Simulation summary

formula & space group & method & result & lab value \\
\hline
AgBaSF & P4/nmm & DFT (r2SCAN) & compression modulus 58 GPa & - \\
IrTeBr & C2/m & r2SCAN+D4 & atomic volume 25.6 Å3/atom & - \\
SrGaBO₄ & I4̄ & hybrid DFT (HSE06) & calculated band gap 6.03 eV & - \\
Gd₂NCl₃ & Ibam & DFT-PBE & maximum magnetic moment on an individual atom 6.77 μB; saturation magnetisation μ_0M_s 0.00 T; energy of the lowest non-ferromagnetic order relative to the ferromagnetic state -4 meV per magnetic atom & - \\
FeVO₃(OH) & Cc & r2SCAN+U & calculated density 4.47 g cm⁻³ & - \\
LiNiO2 & C2/c & DFT (r2SCAN) & calculated band gap 0.33 eV & LiNiO2 (R-3m): band gap 0.4 eV (powder) \\
Mg3NiS4 & Pm-3m & r2SCANh & ΔHf -1.42 eV/atom & - \\
elpasolite Cs₂NaYbCl₆ & - & DFT (r2SCAN) & calculated band gap 0.75 eV & Cs2NaYbCl6 (Fm-3m): optical gap 4.12 eV (nanostructure, UV-vis absorption) \\